Calculated properties

Within MS-B86bl, the neutral Mo vacancy (next to 10 Mo and 4 Ta) in TaMo2 intermetallic (space group #123) (24 atoms per supercell) is found to have a density of electronic states g(E) within roughly 0.4 eV on either side of the Fermi level of 0.677 states/eV per atom. Within GGA-PBEsol, rock-salt YBi (space group Fm-3m) is found to have an incompressibility of 60 GPa. The (100) surface of Rb2NbO3F (space group I4mm) (8.0 Å film) was studied in SevenNet-0 (machine-learned potential), where its surface energy per unit area equals 0.42 J/m². The (010) facet of hafnium chromium silicide HfCrSi (space group #62) (film 5.1 angstroms in thickness) was studied in GGA-PBEsol (remark: doubtful), where its calculated band gap Eg equals 0.00 eV. The (010) facet of Ag2In intermetallic (space group #62) (film 4.2 angstroms in thickness) was studied in LDA (remark: doubtful: it includes the strain energy of another functional's geometry), where its surface energy per unit area equals 0.99 J/m². Within HSE, the (11-20) facet of InAl3P3Sb (space group #160) (film 8.1 angstroms in thickness) is found to have a calculated min. direct gap of 1.932 eV. The (100) facet of SnGe2Si2 (space group #12) (H-capped slab of thickness 10.1 Å) was studied in GGA-PBEsol, where its calculated band gap Eg equals 0.67 eV. Within SOGGA, the (001) facet of PtCu4 intermetallic (space group #87) (film 7.4 angstroms in thickness) is found to have a surface energy per unit area of 2.01 J/m². Within r2SCAN-L, Ca5As4P4 (space group #12) (remark: doubtful: it includes the strain energy of another functional's geometry) is found to have an E_f of -0.99 eV atom⁻¹. Within r²SCAN, a (0001)-cut slab of Y4Ru2Ag intermetallic (~8 Å thick, indexed on the ordered crystal's axes, outermost Y replaced by La) is found to have a calculated band gap Eg of 0.00 eV. Si-site Ge in Cr5BSi3 (space group #193) (1 in every 12 substituted) was studied in PBEsol+DMFT, where its max. long-lived d moment (PM state) equals 0.486 Bohr magnetons and its max. instantaneous d moment equals 1.935 Bohr magnetons. scheelite-type calcium molybdate was studied in LDA, where its calculated band gap Eg equals 3.23 eV. As measured, it has a band gap of 3.87 eV (powder, optical band gap). Within r²SCAN, the (110) facet of PuTe (plutonium monotelluride) (space group #225) (film 4.3 angstroms in thickness) is found to have an E_vac − EF of 3.17 eV. MgLu2Ni9 intermetallic (space group #160) was studied in r²SCAN, where its mean atomic volume equals 13.2 Å³/atom. Mo-site Nb in beta-Mn-type Mo3Al2C (1 in every 12 substituted) was studied in r²SCAN (remark: doubtful: the cells may differ in a second way, such as a distortion that only some of them made, so their differences needn't come from the stated change), where its average distance from the dopant site to its 2 nearest neighbors equals 2.254 Å. Within r²SCAN, neutral antisite Ti on the W sublattice (next to 8 W) in TiW3 intermetallic (space group #225) (32 atoms per supercell) is found to have a density of electronic states g(E) within roughly 0.4 eV on either side of the Fermi level of 0.899 states/eV per atom.